Calculated properties

With DFT-HSE06, we obtain for tetragonal SrGaAlS4 (P4/nbm) a theoretical band gap of 3.8 eV. Calculations on rhombohedral barium hexafluoroiridate(IV) (R-3m) ((11-20) plane strained biaxially by +0.75%) with DFT-PBEsol yield a volume of 15 Å³ per atom. In experiments on unstrained BaIrF6 (R-3), the volume is 14.38 Å³/atom (293 K, diffraction). With r2SCAN+SOC, we obtain for hexagonal Ti4InC2Se (P-6m2) a density of states within about 0.2 eV of the Fermi level of 0.261 states/eV per atom. With rSCAN, we obtain for tetragonal AlPtNiZn (I-4m2) (remark: doubtful: it includes the strain energy of another functional's geometry) a formation energy of -0.7 eV per atom. Calculations on tetragonal MoAgPt (I4mm) (at the lattice parameters of MoRhPt) with DFT-HSE06 yield a theoretical band gap of 0.0 eV. With r2SCAN-L, we obtain for VSiC2 (R3m) (remark: doubtful: it includes the strain energy of another functional's geometry) a formation energy of 0.0 eV per atom. With rMS-RPBEl, we obtain for Pd5Al3 (Cmmm) a density of states within about 0.2 eV of the Fermi level of 0.339 states/eV per atom. With DFT-r2SCAN, we obtain for tetragonal La2SbO2 (I4/mmm) a resistivity times mean free path, ρλ (along c) of 6130 10⁻¹⁶ Ω m². Calculations on tetragonal CaYRh2 (P4/mmm) with PET-OMat-S (machine-learned potential) yield a formation energy of -0.6 eV per atom. With DFT-r2SCAN, we obtain for K2HfF4BrCl (Cm) (at 1.5 GPa) a volume of 20 Å³ per atom. With DFT-HSE06, we obtain for Cu2HgSnSSe3 (Cm) an electron effective mass of 0.07 electron masses. With MS2, we obtain for trigonal RuCo2Ag (P3m1) a density of states within about 0.2 eV of the Fermi level of 0.730 states/eV per atom, a mean Fermi velocity of 3.736 10⁵ m/s, a spin polarisation near the Fermi level of -25.59 % and a largest spin moment on one atom of 1.965 μB. With B3PW91, we obtain for GaAlSb2 (I-42d) a theoretical band gap of 1.7 eV. Calculations on Mg6AlIn (P4/mmm) with PET-OMat-S (machine-learned potential) yield a bulk modulus of 40 GPa. Calculations on tetragonal sodium tellurate (I-42m) with DFT-PBEsol yield a bulk modulus of 23 GPa. With PET-OMat-S (machine-learned potential), we obtain for orthorhombic ordered Ba0.5Sr0.5LaAu4 (Immm) a shear modulus (Hill average) of 12.72 GPa, a Young's modulus (Hill average) of 35.32 GPa, a highest zone-centre vibration of the computed cell of 126.6 cm⁻¹, an energy of mixing from BaLaAu4 and SrLaAu4 in the P6/mmm structure of 3.110 meV/atom, a Poisson's ratio (Hill average) of 0.389 and a longitudinal speed of sound in a polycrystal of 2.538 km/s.